First-principles data

* ZrHfSe4 (P21/m, no. 11), -3% strain along the [100] axis, no transverse cell relaxation: r²SCAN mean nearest-neighbor separation 2.663 Å, min. Se–1NN distance 2.622 Å, longest Se–neighbour distance in the first coordination sphere 2.984 Å
* Hf2FeO5 (Cmcm, no. 63): r²SCAN magnetization M 0.50 μB per atom
* Ge2SSe (P21/m, no. 11), under uniaxial strain of +1.5% in the [010] direction: GLLB-SC computed energy gap 1.66 eV; vs measured: unstrained Ge2SSe (alloy, Pnma): band gap 1.38 eV (polarised absorption and photoreflectance)
* BiCd2AsSe6 (P31m, no. 157): HSE06 computed energy gap 0.00 eV
* HgPb3Se4 (R3m, no. 160): GGA-PBEsol density 6.714 g/cm^3, mean nearest-neighbor separation 2.797 Å, lattice parameter along the a axis 4.316 Å, c 52.34 Å, average Pb-site bond length (4 nearest neighbors) 2.951 Å
* TaNbO5 (P2/m): PET-MAD-S 1.6 (machine-learned potential) atomic volume 17.9 Å^3/atom
* CoFeBaAs2 (I-4m2, no. 119), -1% (001) biaxial strain: GGA-PBE DOS near EF (about ±0.2 eV) 0.560 states/eV per atom, energy relative to the unstrained structure 1.887 meV atom⁻¹, direction-averaged in-plane stress σip (positive for tension) -1.475 GPa
* ZnCdTe2 (P3m1, no. 156), at 3 gigapascals: PET-OMat-S+D3(BJ) (machine-learned potential) atomic volume 29.5 Å^3/atom
* Sn6O (P-31m, no. 162), at 4 gigapascals: GFN1-xTB (tight binding) atomic volume 17.7 Å^3/atom
* zinc selenide (R3m, no. 160): LDA atomic volume 22.2 Å^3/atom; vs measured: ZnSe (F-43m): volume 22.55 Å³/atom (diffraction)
* rubidium iodide (P63/mmc, no. 194), 1 GPa, relaxed from P63/mmc: GGA-PBE total (electronic + ionic) dielectric constant 5.0; vs measured: RbI (rock salt, Fm-3m) at ambient pressure: static permittivity 4.94
* ZnSn2Pb3Te6 (P4mm, no. 99): PET-MAD-S 1.6 (machine-learned potential) lowest ω_opt(Γ) (< 0 if imaginary) -106.1 cm-1
* PbCu2O2 (C2/c, no. 15): GGA-PBE min. Pb–1NN distance 2.314 Å, longest Pb–neighbour distance in the first coordination sphere 2.530 Å
* VNiCu (Imm2), +3% uniaxial strain along [001], other dimensions held: vdW-DF-cx electronic density of states at the Fermi level N(EF) 0.702 states/eV per atom, mean Fermi speed 3.397 10⁵ m/s
* FeLi2Te2 (P-4m2, no. 115), spin-paired calculation: GGA-PBEsol (remark: doubtful: it includes the strain energy of another functional's geometry) energy relative to the ferromagnetically initialized state 847.8 meV per Fe atom
* yttrium scandate (R-3c, no. 167): r²SCAN lattice parameter along the a axis 5.647 Å, c 13.61 Å, density 4.822 g/cm^3, mean nearest-neighbor separation 2.106 Å, shortest interatomic distance involving Sc 2.086 Å; vs measured: YScO3 (perovskite, Pnma): density 4.931 g/cm³ (from unit-cell volume)
* Ge2CO2 (I-4m2), +1% biaxial strain in the (001) plane, other dimensions held: PBE+D3 computed energy gap 1.30 eV
* titanium nitride (P63/mmc, no. 194): GGA-PBEsol (remark: without LO-TO splitting) highest phonon wavenumber at q = 0 (without LO–TO splitting) 715 cm-1
* Sn2PdAu (P3m1, no. 156): r²SCAN atomic volume 21.4 Å^3/atom
* KRbY2Cd2As4 (Cm), +1.5% biaxial strain in the (001) plane: GGA-PBEsol lattice parameter along the a axis 15.20 Å, unit-cell parameter b 4.188 Å, c 8.437 Å, density 5.114 g/cm^3, mean nearest-neighbor separation 2.875 Å, min. Rb–1NN distance 3.337 Å
* Hg3Ca2Ge (R-3m, no. 166), under uniaxial strain of +3% in the [11-20] direction: GGA-PBE average strain perpendicular to the loading direction -1.046 %
* HgZnI4 (P-4m2, no. 115): PBE+D3(BJ) formation enthalpy -0.72 eV per atom
* Al3PAs2 (Cm, no. 8): GGA-PBEsol (remark: doubtful) electron effective mass m* 0.31 m_e
* BaSrGe2S6 (P-6m2): RPBE (remark: doubtful: it includes the strain energy of another functional's geometry) formation enthalpy -0.91 eV per atom
* ZnMg2O3 (P-6m2, no. 187), -1% (0001) biaxial strain: r²SCAN atomic volume 11.0 Å^3/atom
* CsCl-type ZnY: RPBE DOS near EF (about ±0.2 eV) 1.116 states/eV per atom, mean Fermi speed 3.146 10⁵ m/s, free-carrier plasma energy averaged over all directions 4.146 eV, (ρλ)_avg over directions 11.68 10⁻¹⁶ Ω m²
* TaRuCoAl (P4mm): PET-OMat-S (machine-learned potential) elastic constant C44 85.92 GPa, Hill-averaged Poisson ratio 0.317, longitudinal sound velocity vl (polycrystalline) 5.348 km/s, isotropic aggregate VS 2.766 km/s, Debye temperature (elastic) 381.8 K
* 4H-silicon carbide: GFN1-xTB (tight binding) electron effective mass m* 0.54 m_e; vs measured: electron mass 0.36 m_e (4H, 300 K)
* NiFe5 (Cmmm, no. 65): r²SCAN computed energy gap 0.00 eV
* CrHfN2 (P4/mmm, no. 123): GGA-PBE DOS near EF (about ±0.2 eV) 0.350 states/eV per atom, mean Fermi speed 5.737 10⁵ m/s, spin polarization ratio near the Fermi energy 23.07 %, G_VRH 158.9 GPa, VRH-averaged elastic modulus E 390.2 GPa, elastic constant C11 465.2 GPa
* IrAl2 (I4/mcm, no. 140), keeping the Al2Cu lattice: GGA-PBEsol DOS near EF (about ±0.4 eV) 0.661 states/eV per atom, max. atomic spin moment ms 0.000 μB, spin polarization ratio near the Fermi energy -1.42 %
* 3R-WS2 (R3m), +2% biaxial strain in the (10-10) plane, other dimensions held: GW (G0W0 from PBE) computed energy gap 1.49 eV; vs measured: unstrained WS2 (3R, R3m): optical gap 2.07 eV